Formula; Symmetry; Case; Functional; Remark; Result; expt.
Nb2WCrC2; P4mm; (110) surface, 11.1 Å film; r2SCAN; -; E_vac − E_F 4.48 eV; -
Pb2SnSSe2; Imm2, #44; (100) slab, d_slab = 8.5 Å; r2SCAN; -; γ_surf 0.23 J m⁻²; -
Mg8La; I4/mmm; (110) surface, 6.8 Å film; mBEEF; -; average DOS within approximately ±0.2 eV of the Fermi level 0.523 states/eV per atom; -
Hf3Ru2Ir; P4/mmm, #123; -; r2SCAN+SOC; -; average DOS within approximately ±0.2 eV of the Fermi level 0.444 states/eV per atom; -
CaB2H8; P42/m, #84; neutral H self-interstitial, supercell size: 44 atoms; PBEsol; -; displacement d_max of the most displaced host atom 1.570 Å; -
InAl4As4Sb; R3m, #160; (11-20) slab, d_slab = 6.2 Å; PBEsol; -; γ_surf 0.71 J m⁻²; -
Sc4CBi2; I4/mmm, #139; -; r2SCAN+rVV10+SOC; -; average DOS within approximately ±0.4 eV of the Fermi level 0.722 states/eV per atom; -
Si2Sb2Te3S3; P1, #1; -; rev-vdW-DF2; doubtful; Im(ñ) at 589 nm 1.984; -
Cs4ZnAs2; R-3m, #166; (11-20) slab, d_slab = 12.3 Å; HSE06; -; computed minimum direct band gap 0.979 eV; -
RuWO5; Amm2, #38; -; r2SCAN; -; ΔH_f -1.69 eV atom⁻¹; -
Mg2Cd3S4Se; Imm2, #44; -; r2SCAN+rVV10; doubtful; directionally averaged hole effective mass (harmonic mean) 0.522 m_0; -
IrNiCuAl; F-43m, #216; (110) slab, d_slab = 8.2 Å; PBEsol; -; γ_surf 2.16 J m⁻²; -
Mo2RuCu; P4mm, #99; (110) slab, d_slab = 9.0 Å; optB88-vdW; -; average DOS within approximately ±0.2 eV of the Fermi level 0.987 states/eV per atom; -
HfRhSi; Pnma, #62; -; r2SCAN; -; "a-axis lattice constant 6.490 Å; b lattice parameter 3.898 Å; lattice constant c 7.409 Å; crystal density 10.97 g cm⁻³; average nearest-neighbor distance 2.542 Å; minimum interatomic distance 2.426 Å"; -
ZrTa5Mo6; Immm, #71; (001) slab, d_slab = 20.4 Å; r2SCAN; -; γ_surf 2.86 J m⁻²; -
gadolinium niobate (GdNbO4); C2/c, #15; Ta replacing Nb, 1 out of 4; DD-r2SCANH; -; "computed maximum gap around the Fermi energy 5.717 eV; computed HOMO-LUMO energy gap ΔE_HL 5.717 eV; total spin moment per cell 28 μ_B; highest spin magnetic moment among all atomic sites 6.955 μ_B"; undoped GdNbO4 (monoclinic fergusonite, C2/c): band gap = 4.93 eV (powder, UV-vis diffuse reflectance)